Simulation summary

[r²SCAN] Co10GaB3 (Fm-3m): volume = 10 Å³/atom
[r²SCAN] Heusler Co2VGa: volume = 12 Å³/atom; vs measured: volume 12.08 Å³/atom (diffraction)
[r²SCAN+U] FeGa2SnO6 (P1): volume = 11 Å³/atom
[r²SCAN+rVV10] Zn3InSb3 (No. 148): volume = 25 Å³/atom
[r²SCAN] Y2Ru3Pt (R-3m): volume = 18 Å³/atom
[r²SCAN+rVV10] CaAl4Te7 (No. 31): volume = 34 Å³/atom
[r²SCAN+rVV10] LiY2AgTe4 (No. 10): volume = 29 Å³/atom
[r²SCAN] Pd2Pt12B5 (No. 12): volume = 14 Å³/atom